First-principles data

Ga1 Ni16 O48 Sn15 [R3] was studied in r²SCAN+U (remark: the magnetic order is undecided), where its net magnetic moment equals 0.39 μB per atom.
Within r2SCAN, a (112)-oriented O5 Si1 Sr3 surface [I4/mcm] is found to have an adsorption energy of whole CH4 in r2SCAN of -0.21 eV.
Within r2SCAN, Er2Mn2O7 [Fd-3m] is found to have a bulk modulus of 221 GPa.
Within r2SCAN, a (001)-oriented As1 Co1 H1 Nd1 surface [P4/nmm] is found to have a work function of 3.74 eV.
Bi2 Ca1 Rh1 [Cmcm] was studied in r²SCAN+rVV10, where its formation energy equals -0.53 eV per atom.
monoclinic AlNbO₄ (element: Nb) was studied in PBEsol+U+V (U and V by linear response), where its largest moment of an atom by PBEsol+U+V equals 0.00 μB.
Within the study of doping limits (r²SCAN+rVV10, against HSE06's band edges), Rb2 Te5 [C2/m] is found to have a n-type doping limit below the conduction-band bottom of 0.07 eV and a p-type doping limit above the valence-band top of -0.47 eV.
Within r²SCAN+rVV10, Ga15 In16 Sb32 W1 [I4̄m2] is found to have a density of 5.73 g/cm³, an energy above competing phases of 71 meV/atom, a cohesive energy of 3.03 eV/atom and a states at Fermi level of 0.01 per eV per atom.
Within the study of adsorption in HSE06+D4 (starting from r²SCAN's structures), the (001) surface of Ta5GaB2 [I4/mcm] is found to have an adsorption energy of H by HSE06+D4 of -1.42 eV, an adsorption energy of OH by HSE06+D4 of -2.62 eV and an adsorption energy of H less that of OH by HSE06+D4 of 1.20 eV.
Within r2SCAN, the Si interstitial in C2 Mo3 [R3̄c] is found to have a binding energy of one added Si atom of -2.87 eV, a volume that one added Si atom takes up of 12.6 Å³ and a change of the cell's net moment with one Si atom added of 0.00 μB.
thortveitite (Sc₂Si₂O₇) was studied in r²SCAN0, where its volume equals 11.3 Å³ per atom. Measurements on Sc2Si2O7 (C2/m) find a volume of 11.47 Å³/atom (diffraction).
The Mg interstitial in Hf2 N3 Ti1 [I4/mmm] was studied in r2SCAN, where its binding energy of one added Mg atom equals -8.07 eV, its voltage for one added Mg atom equals -4.04 V, its volume that one added Mg atom takes up equals 16.7 Å³ and its change of the cell's net moment with one Mg atom added equals 0.00 μB.
Within r2SCAN, Cu4 Ni3 Zn1 [C2/m] is found to have a formation energy of -0.02 eV per atom.
Within HSE06, MgInGaO4 [Imma] is found to have a computed least direct gap of 3.69 eV, a density of 5.74 g/cm³ and an energy above competing phases of 38 meV/atom.
Co2 Ga8 Mn1 [Cmmm] was studied in r2SCAN, where its density equals 6.81 g/cm³, its energy above competing phases equals 38 meV/atom, its cohesive energy equals 3.37 eV/atom and its states at Fermi level equals 0.34 per eV per atom.
Within vdW-DF3-opt2, gamma-GaSe [R3m] is found to have a volume of 24.8 Å³ per atom. As measured, GaSe (P63/mmc) has a volume of 24.24 Å³/atom (diffraction).
a (103)-oriented Nb5 W3 surface [P4/mmm] was studied in r2SCAN, where its work function equals 4.40 eV.
a (021)-oriented Cu1 Pd2 Pt1 surface [Cmmm] was studied in r2SCAN, where its surface energy equals 1.64 J/m².
a (001)-oriented Mo4 V1 W4 surface [Fmmm] was studied in r2SCAN, where its adsorption energy of H2O by r2SCAN equals -0.59 eV, its adsorption energy of NH3 by r2SCAN equals -0.96 eV and its adsorption energy of H2O less that of NH3 by r2SCAN equals 0.364 eV.
Within r2SCAN, the (110) surface of Mo3P [I-42m] is found to have a surface energy of 1.79 J/m².
Within r2SCAN, Y3P2S [Immm] is found to have a net magnetic moment of 0.00 μB per atom.
Within r2SCAN, Cu6Ge [R-3m] is found to have a formation energy of 0.04 eV per atom.
Within RPBE, a (112̄3)-oriented As1 Bi1 Sn1 Zn1 surface [R3m] is found to have a surface energy of 0.21 J/m².
Within r²SCAN+rVV10, a (100)-oriented Ge1 S4 Si1 surface [I4̄] (slab: large) is found to have an adsorption energy of CO by the try's functional of -0.89 eV.